Calculated properties

compound	symmetry	experiment	functional	cell length a [Å]	b [Å]	lattice parameter c [Å]	crystallographic density Dx [g/cc]	average nearest-neighbor distance [Å]	∠(a, c) of the conventional cell [°]
LiBaB3S6	Cc	a = 15.116, b = 8.824, c = 8.179 Å (diffraction, on the paper's own axes)	PBE	15.21	8.904	8.490	2.402	1.990	117.4